Comparing methods with experiment: lattice constant a

CaRu2P2 (I4/mmm). Calculations give 4.046 Å with DFT-r2SCAN and 4.03 Å with DFT-PBEsol. Experiment gives 4.044 Å (122-type tetragonal, powder XRD) and 4.046 Å (ThCr2Si2 type).

EuCl2 (Fm-3m). Calculations give 6.822 Å with DFT-PBEsol. Experiment gives 7.15 Å (cubic high-temperature) and 6.969 Å (CaF2 type, metastable precipitates in NaCl crystal, X-ray diffraction).

zinc-blende AlAs (F-43m). Calculations give 5.636 Å with DFT (LDA), 5.697 Å with optB86b-vdW, 5.677 Å with DFT-r2SCAN, 5.684 Å with DFT-HSE06, 5.681 Å with DFT-PBEsol, 5.681 Å with PBE0, 5.664 Å with OFR2 and 5.635 Å with revPBE+D3. In the lab it is 5.662 Å (cubic), 5.661 Å (zincblende, 298 K) and 5.66 Å (cubic, single crystal, 300 K).

EuIrAl4Si2 (P4/mmm). Calculations give 4.169 Å with DFT-PBEsol. Experiment gives 4.194 Å (single crystal, 295 K, single-crystal X-ray diffraction).